{"formula": "cubic Ta", "sg": "Im-3m", "case": "[001], [110] shear strain component = +1.12%", "xc": "vdW-DF2", "electronic density of states near the Fermi level (within about 0.2 eV) [states/eV per atom]": 1.478, "Fermi velocity averaged over the Fermi surface [10⁵ m/s]": 5.522, "energy relative to the unstrained structure [meV atom⁻¹]": 0.408, "σ_shear [GPa]": 0.639}
{"formula": "tetragonal TmMn2Ge2", "sg": "I4/mmm", "xc": "SCAN+rVV10", "electronic density of states near the Fermi level (within about 0.2 eV) [states/eV per atom]": 0.842, "DOS spin polarization near E_F [%]": -66.51, "highest spin moment of any atom [μB]": 2.515, "measured": "ordered moment 6.63 μB (polycrystal, for Tm, 2 K, neutron powder diffraction)"}
{"formula": "monoclinic In2Ga2STe5", "sg": "Cm", "case": "(100)-plane biaxial strain: +3%", "xc": "PBEsol", "electronic density of states near the Fermi level (within about 0.2 eV) [states/eV per atom]": 0.069, "energy relative to the unstrained structure [meV atom⁻¹]": 9.729, "average in-plane normal stress (+ tensile, − compressive) [GPa]": 1.625}
{"formula": "CdHg2Te3", "sg": "P-3m1", "xc": "BLYP", "remark": "doubtful", "electronic density of states near the Fermi level (within about 0.2 eV) [states/eV per atom]": 0.597}
{"formula": "ScTa2Sn4", "sg": "I4/mmm", "xc": "r2SCAN", "electronic density of states near the Fermi level (within about 0.2 eV) [states/eV per atom]": 0.684}
{"formula": "tetragonal FeBr4", "sg": "I-42m", "xc": "r2SCAN+D3(BJ)", "electronic density of states near the Fermi level (within about 0.2 eV) [states/eV per atom]": 0.827, "DOS spin polarization near E_F [%]": 96.04, "highest spin moment of any atom [μB]": 3.540}
{"formula": "trigonal Hf2TiSSe5", "sg": "P3m1", "xc": "vdW-DF3-opt1", "electronic density of states near the Fermi level (within about 0.2 eV) [states/eV per atom]": 0.124}
{"formula": "tetragonal Y3Rh2Pt", "sg": "P4/mmm", "xc": "r2SCAN", "remark": "doubtful", "electronic density of states near the Fermi level (within about 0.2 eV) [states/eV per atom]": 0.403}
{"formula": "tetragonal Hf4Ru5Li", "sg": "P4/mmm", "case": "constrained to the Hf4Ru5Zn lattice", "xc": "vdW-DF3-opt1", "remark": "doubtful: the average over energy may be far from the value at the Fermi level itself, and can even change the other way", "electronic density of states near the Fermi level (within about 0.2 eV) [states/eV per atom]": 0.624}
{"formula": "MgHf2Ni4Al", "sg": "P-3m1", "case": "-0.5% biaxial strain in the (10-10) plane", "xc": "mBEEF", "electronic density of states near the Fermi level (within about 0.2 eV) [states/eV per atom]": 0.604}
{"formula": "Gd3S2F4", "sg": "I4/mmm", "case": "+1.5% uniaxial strain along [001]", "xc": "HSE06", "electronic density of states near the Fermi level (within about 0.2 eV) [states/eV per atom]": 0.153, "DOS spin polarization near E_F [%]": 51.94, "highest spin moment of any atom [μB]": 7.032, "energy relative to the unstrained structure [meV atom⁻¹]": 1.434, "stress along the uniaxial loading direction (positive for tension) [GPa]": 1.697}
{"formula": "orthorhombic MnIrNiAl", "sg": "Pmmm", "xc": "HSE06", "remark": "doubtful: it relaxed to a cell whose proportions differ from the given one's by over 8%", "electronic density of states near the Fermi level (within about 0.2 eV) [states/eV per atom]": 0.144, "DOS spin polarization near E_F [%]": 79.73, "highest spin moment of any atom [μB]": 4.072}